{"formula": "Rh4Ni5", "sg": "I4/mmm", "xc": "DFT (r2SCAN)", "formation energy per atom [eV atom⁻¹]": 0.02}
{"formula": "VPtGa", "sg": "I4mm", "case": "(110) surface, 9.8 Å film", "xc": "hybrid DFT (HSE06)", "calculated energy band gap [eV]": 0.00}
{"formula": "Ag2Ga3Al6", "sg": "R-3m", "case": "neutral Ga-on-Ag antisite, 44-atom cell", "xc": "optPBE-vdW", "mean density of states in a window of roughly ±0.4 eV centred on E_F [states/eV per atom]": 0.340}
{"formula": "CaCuO2", "sg": "Cmmm", "case": "(110) slab, d_slab = 18.9 Å", "xc": "PET-MAD-S 1.6 (machine-learned potential)", "surface energy per unit area [J m⁻²]": 1.40}
{"formula": "MgCdS2", "sg": "P-4m2", "case": "(100) slab, d_slab = 10.2 Å", "xc": "r2SCAN+D4", "calculated smallest valence-to-conduction band gap at the same k-point [eV]": 2.632}
{"formula": "LaAg3Al", "sg": "I4mm", "xc": "optB86b-vdW", "mean density of states in a window of roughly ±0.4 eV centred on E_F [states/eV per atom]": 0.732}
{"formula": "CaBiS2Cl", "sg": "C2/m", "case": "Ge-on-Bi substitution, site fraction 1/6", "xc": "hybrid DFT (HSE06)", "remark": "doubtful", "calculated largest E_g near the Fermi energy [eV]": 1.424}
{"formula": "gallium(II) telluride", "sg": "R-3m", "case": "2D sheet, 2L", "measured": "GaTe (P63/mmc): smallest direct gap = 1.45 eV (film, optical transmission)", "xc": "HISS", "calculated smallest valence-to-conduction band gap at the same k-point [eV]": 2.225}
{"formula": "Co4Ag5Cu3", "sg": "P3m1", "xc": "PET-OMat-S (machine-learned potential)", "formation energy per atom [eV atom⁻¹]": 0.20}
{"formula": "Pd2Ni3GeSi3", "sg": "Amm2", "xc": "DFT (r2SCAN)", "average volume per atom [Å^3/atom]": 12.9}
{"formula": "Mn2Ni10AlGa3", "sg": "Amm2", "xc": "DFT (PBEsol)", "average volume per atom [Å^3/atom]": 11.3}
{"formula": "TiTaMoIr", "sg": "F-43m", "case": "(110) slab, d_slab = 4.4 Å", "xc": "PET-MAD-S 1.6 (machine-learned potential)", "surface energy per unit area [J m⁻²]": 2.59}
{"formula": "NaTaN2", "sg": "I-42d", "case": "(110) slab, d_slab = 3.8 Å", "xc": "HISS", "calculated smallest valence-to-conduction band gap at the same k-point [eV]": 2.736}
{"formula": "SrLa2Sn2", "sg": "P4/mbm", "case": "Pb-on-Sn substitution, site fraction 1/12", "xc": "DFT (PBEsol)", "ΔE_sub [eV]": 0.32}
{"formula": "HfZr2S6", "sg": "P-31m", "case": "sheet, 2 layers", "xc": "r2SCAN+D3(BJ)", "energy of cleavage [J m⁻²]": 0.35}
{"formula": "CoPt4Ni3Si8", "sg": "Pm", "case": "neutral Pt vacancy (site 1 of 4), 32-atom simulation cell, with respect to the elemental phases", "xc": "vdW-DF2", "remark": "doubtful: it includes the strain energy of another functional's geometry", "defect formation enthalpy ΔH_f [eV]": 0.47}